## alpha-BaZr(PO4)2 (space group C2/m)
an estimate of Ce³⁺'s light (r²SCAN+U ΔSCF and a learned potential's force constants) results
estimated ΔE_Stokes(Ce³⁺): 0.11 eV
estimated spectral width of each of the two luminescence bands of trivalent cerium at 300 K: 133 meV

## NaYPO4F (space group C2/m)
an estimate of Ce³⁺'s light (r²SCAN+U ΔSCF and a learned potential's force constants) results
estimated ΔE_Stokes(Ce³⁺): 0.11 eV
estimated spectral width of each of the two luminescence bands of trivalent cerium at 300 K: 142 meV

## Zr2Lu2O7 (space group C2/m)
an estimate of Ce³⁺'s light (r²SCAN+U ΔSCF and a learned potential's force constants) results
estimated ΔE_Stokes(Ce³⁺): 0.25 eV
estimated spectral width of each of the two luminescence bands of trivalent cerium at 300 K: 211 meV

## YCa2SbO6 (space group R-3)
an estimate of Ce³⁺'s light (r²SCAN+U ΔSCF and a learned potential's force constants) results
estimated ΔE_Stokes(Ce³⁺): 0.58 eV
estimated spectral width of each of the two luminescence bands of trivalent cerium at 300 K: 315 meV

## ZnBa2Si2O7 (space group C2/c)
an estimate of Ce³⁺'s light (r²SCAN+U ΔSCF and a learned potential's force constants) results
estimated ΔE_Stokes(Ce³⁺): 0.21 eV
estimated spectral width of each of the two luminescence bands of trivalent cerium at 300 K: 193 meV

## AlGdF6 (space group Fm-3m)
an estimate of Ce³⁺'s light (r²SCAN+U ΔSCF and a learned potential's force constants) results
estimated ΔE_Stokes(Ce³⁺): 0.14 eV
estimated spectral width of each of the two luminescence bands of trivalent cerium at 300 K: 154 meV

## SrBrCl (space group F-43m)
an estimate of Ce³⁺'s light (r²SCAN+U ΔSCF and a learned potential's force constants) results
estimated ΔE_Stokes(Ce³⁺): 0.09 eV
estimated spectral width of each of the two luminescence bands of trivalent cerium at 300 K: 114 meV

## LaTl2Cl5 (space group Pnma)
an estimate of Ce³⁺'s light (r²SCAN+U ΔSCF and a learned potential's force constants) results
estimated ΔE_Stokes(Ce³⁺): 0.12 eV
estimated spectral width of each of the two luminescence bands of trivalent cerium at 300 K: 132 meV

## Ga2Sr3N4 (space group Pnna)
an estimate of Ce³⁺'s light (PBEsol ΔSCF and a learned potential's force constants) results
estimated ΔE_Stokes(Ce³⁺): 0.24 eV
estimated spectral width of each of the two luminescence bands of trivalent cerium at 300 K: 200 meV

## BaSiN2 (space group Cmce)
an estimate of Ce³⁺'s light (PBEsol ΔSCF and a learned potential's force constants) results
estimated ΔE_Stokes(Ce³⁺): 0.35 eV
estimated spectral width of each of the two luminescence bands of trivalent cerium at 300 K: 240 meV

## CaAl2Se2S2 (space group Cccm)
an estimate of Ce³⁺'s light (r²SCAN+U ΔSCF and a learned potential's force constants) results
estimated ΔE_Stokes(Ce³⁺): 0.08 eV
estimated spectral width of each of the two luminescence bands of trivalent cerium at 300 K: 109 meV

## tetragonal yttrium oxyfluoride (space group P4/nmm)
an estimate of Ce³⁺'s light (PBEsol ΔSCF and a learned potential's force constants) results
estimated ΔE_Stokes(Ce³⁺): 0.09 eV
estimated spectral width of each of the two luminescence bands of trivalent cerium at 300 K: 131 meV